First-principles data

intermetallic Lu2Co3Ga9 (No. 63) by r2SCAN meta-GGA -> Ga 4s electron count per atom (filled states) 1.0, occupied Ga 4s band center relative to the Fermi level -6.76 eV, Ga 4p electron count per atom (filled states) 2.2, occupied Ga 4p band center relative to the Fermi level -3.89 eV
intermetallic Hf3Fe8In (No. 160) by r2SCAN meta-GGA -> heat of formation -0.19 eV per atom
C6H14ClGdN10O7 (No. 2) by r2SCAN+rVV10 -> cell volume per atom 9.8 Å3/atom [lab value: volume = 10.39 Å³/atom (291 K, diffraction)]
intermetallic HfAu8 (No. 139) by r2SCAN meta-GGA -> bulk modulus B 149 GPa
Ba4PbCl10 (R-3m) by r2SCAN shifted to the HSE06 gap + SOC -> E_onset (direct absorption, α = 1/μm) 4.70 eV, computed absorption onset energy minus bandgap 0.21 eV, E_onset (direct absorption, α = 10/μm) 4.71 eV, direct-transition absorption coefficient α(589 nm) 0.00 per μm, theoretical maximum power conversion efficiency of a 0.5 μm thick solar cell from direct absorption 0.0 %
intermetallic Ti2Nb3Zn2 (No. 12) by r2SCAN meta-GGA -> stiffness coefficient c11 195 GPa, stiffness coefficient c12 101 GPa, stiffness coefficient c13 105 GPa, stiffness coefficient c22 191 GPa, stiffness coefficient c23 104 GPa, stiffness coefficient c33 179 GPa
lanthanum scandium sulfide (LaScS3) (No. 62) by r2SCAN meta-GGA -> K/G 1.89, longitudinal wave velocity 5.57 km/s, shear wave velocity 3.10 km/s, average elastic wave velocity vm 3.45 km/s, θD 369 K, lower limit of lattice thermal conductivity 0.84 W m-1 K-1
intermetallic LaCu3 (No. 166) by r2SCAN meta-GGA (remark: metallic, and in good metals electrons carry most of the heat) -> electronic thermal conductivity from the Wiedemann–Franz law at 300 K 23 W m-1 K-1, K/G 2.98, longitudinal wave velocity 4.04 km/s, shear wave velocity 1.94 km/s, average elastic wave velocity vm 2.18 km/s, θD 245 K, lower limit of lattice thermal conductivity 0.63 W m-1 K-1
intermetallic NbCo4Cu (No. 216) by r2SCAN meta-GGA -> C_abs/V of a small sphere in water (400–700 nm) 11 μm²/μm³, C_abs/V of a small sphere in water (700–1350 nm) 3.7 μm²/μm³
cesium iron chromium oxide (CsFeCr2O8) (No. 147) by r2SCAN+U -> ab-plane effective electron mass 2.0 m₀
C9H10ClF2NPd (No. 2) by r2SCAN+rVV10 -> electron effective mass m* 9.20 m₀
lanthanum yttrium scandium oxide (La2YScO) (No. 123) by r2SCAN+rVV10 -> Drude plasma energy ħΩ_p 3.69 eV, rms Fermi velocity ⟨v_F²⟩^(1/2) 4.09 ×10⁵ m/s, figure of merit ρ0λ 15.6 ×10⁻¹⁶ Ω m², minimum plasma energy ħω_p 3.67 eV, highest plasma frequency ωp in any direction 3.70 eV, product of resistivity and electron mean free path along the most favourable axis 15.0 ×10⁻¹⁶ Ω m²
V4OF11 (P1) by r2SCAN+U -> hole effective mass mh* at 20° to the [1−10] axis 5.2 m₀, hole effective mass mh* at 17° to the [110] axis 6.8 m₀
potassium lanthanum praseodymium oxide (K3La2PrO6) (No. 12) by r2SCAN meta-GGA -> electron effective mass perpendicular to the ab plane 0.70 m₀, electron effective mass me* along the a direction 0.88 m₀, electron m* (∥ b) 0.88 m₀
barium aluminum oxide (BaAl2O4) (No. 40) by r2SCAN meta-GGA -> effective mass of holes in the a direction 1.2 m₀, m*h,b 1.5 m₀, m*h,∥c 8.6 m₀
NiSn(BO3)2 (No. 148) by r2SCAN+U -> B 2p electron count per atom (filled states) 1.0, centre of gravity of the occupied B 2p states with respect to the top of the valence band -4.94 eV, O 2p electron count per atom (filled states) 5.0, centre of gravity of the occupied O 2p states with respect to the top of the valence band -3.32 eV
RbBa3TaO6 (R-3c) by r2SCAN meta-GGA -> dNN(Ta–O) 2.02 angstrom, dNN(Rb–O) 2.73 angstrom, dNN(Ba–O) 2.75 angstrom
intermetallic Ba2Ag12Al5 (No. 166) by r2SCAN meta-GGA -> N_5d(EF) of Ba in states/(eV·Ba atom) 0.87, N_4d(EF) of Ag in states/(eV·Ag atom) 0.053, N_3p(EF) of Al in states/(eV·Al atom) 0.39
Fe8Ir (I4/mmm) by r2SCAN meta-GGA -> Fermi-level density of states 0.67 per eV per atom
magnesium indium germanide (MgIn2Ge) (No. 123) by r2SCAN meta-GGA -> Fermi-level density of states 0.42 per eV per atom
P15H (No. 2) by r2SCAN+rVV10 -> me* (DOS) 0.89 m₀, CB effective density of states at 300 K 2.1e+19 per cm³, ΔE to next CB 0.11 eV, valence-band hole effective mass 0.81 m₀, m*_DOS,h 1.7 m₀, Nv at 300 K 5.5e+19 per cm³
CrSb2Se4 (No. 12) by r2SCAN+rVV10 -> occupied Se 4p band center relative to the Fermi level -3.93 eV
orthorhombic GeTe by r2SCAN+rVV10 -> bulk modulus B 28 GPa [lab value: GeTe (R3m): bulk modulus = 36.7 GPa (resonant ultrasound spectroscopy at room temperature)]
scandium aluminum selenide (ScAlSe3) (No. 62) by r2SCAN+rVV10 -> energy above the ground-state hull 0.0 meV per atom, atomization energy per atom 4.71 eV per atom, ρ_calc 3.99 g/cc
intermetallic Y2Pt3CuSn4 (No. 115) by r2SCAN meta-GGA -> computed SOC-corrected band gap 0.00 eV
barium zinc iron oxide (Ba3ZnFe2O9) (No. 164) by r2SCAN+U -> heat of formation -2.05 eV per atom
intermetallic Pt2CuSn (No. 139) by r2SCAN meta-GGA -> interband contribution to ε2 at 0.5 eV 17, interband contribution to ε2 at 0.75 eV 13, interband contribution to ε2 at 1 eV 14, interband contribution to ε2 at 1.25 eV 12, interband contribution to ε2 at 1.5 eV 11, interband contribution to ε2 at 2 eV 12
Sc2NiAu3 (P4mm) by r2SCAN meta-GGA -> ⟨ε2^inter⟩ (800–2500 nm) 15
BaLa4Si3O13 (P63) by r2SCAN meta-GGA -> Ba 5p electron count per atom (filled states) 5.9, centre of gravity of the occupied Ba 5p states with respect to the top of the valence band -9.95 eV, La 5d electron count per atom (filled states) 1.1, centre of gravity of the occupied La 5d states with respect to the top of the valence band -2.39 eV, La 4f electron count per atom (filled states) 0.2, centre of gravity of the occupied La 4f states with respect to the top of the valence band -1.43 eV
intermetallic SrPd2Bi2 (No. 12) by r2SCAN+rVV10 -> mean Bader effective charge QB of Sr 1.44 e, mean Bader effective charge QB of Pd -0.61 e, mean Bader effective charge QB of Bi -0.11 e
Ca5CuO6 (C2/m) by r2SCAN shifted to the HSE06 gap -> E_onset (direct absorption, α = 1/μm) 3.10 eV, computed absorption onset energy minus bandgap 0.10 eV, E_onset (direct absorption, α = 10/μm) 3.72 eV, direct-transition absorption coefficient α(589 nm) 0.00 per μm, theoretical maximum power conversion efficiency of a 0.5 μm thick solar cell from direct absorption 1.3 %
Ba6As2PTe (P21/c) by r2SCAN+rVV10 -> Ba 5p electron count per atom (filled states) 6.0, occupied Ba 5p band center relative to the Fermi level -14.39 eV, As 4s electron count per atom (filled states) 1.8, occupied As 4s band center relative to the Fermi level -9.86 eV, As 4p electron count per atom (filled states) 4.9, occupied As 4p band center relative to the Fermi level -1.84 eV